Computed values

Crystal & Symmetry & Case & Functional & Remark & Theoretical bandgap [eV] & experiment \\
\hline
Nb$_2$TaS$_6$H$_3$ & Cm & - & HSE06+D3(BJ) & - & 2.30 & - \\
GaIn$_3$P$_3$As & Cm & -1.2% biaxial strain in the (001) plane & SOGGA & - & 0.31 & - \\
Zn$_3$CdS$_3$Te & P3m1 & +1.5% uniaxial strain along [1-100] & HSE06 & - & 1.09 & - \\
SbAl$_2$B$_2$As$_5$ & R3m & - & HSE06 & - & 0.00 & - \\
HgHf$_2$I$_2$Br$_2$ & C2/m & on the lattice of Ti2HgI2Br2 & HSE06 & doubtful: it relaxed to a cell whose proportions differ from the given one's by over 8% & 1.18 & - \\
AlCuSeTe & I2$_1$2$_1$2$_1$ & - & HSE06 & - & 1.88 & - \\
In4NAs2P & P3m1 & - & HISS & - & 0.00 & - \\
ScIr2AuB2 & Cmmm & - & LDA & - & 0.00 & - \\
NbTaHf$_2$C$_4$ & Cmmm & - & WC & - & 0.00 & - \\
InCu$_2$Pt & I$\bar{4}$m2 & - & HSE06 & - & 0.00 & - \\
BiInS$_3$ & C2/m & - & sX-LDA & - & 1.67 & BiInS3 (Pnma): band gap = 1.3 eV (film, 500 nm, optical absorption) \\
Al$_2$CuCo & Imm2 & - & HSE12s & doubtful: it relaxed to a cell whose proportions differ from the given one's by over 8% & 0.00 & - \\